Calculated properties

YRu3B2 (No. 191)
functional: r2SCAN meta-GGA
theoretical energy gap: 0.00 eV
lab value: band gap 0 eV (a metal, no gap)

sodium tetrachloropalladate (No. 123)
functional: HSE06 hybrid DFT
theoretical energy gap: 2.59 eV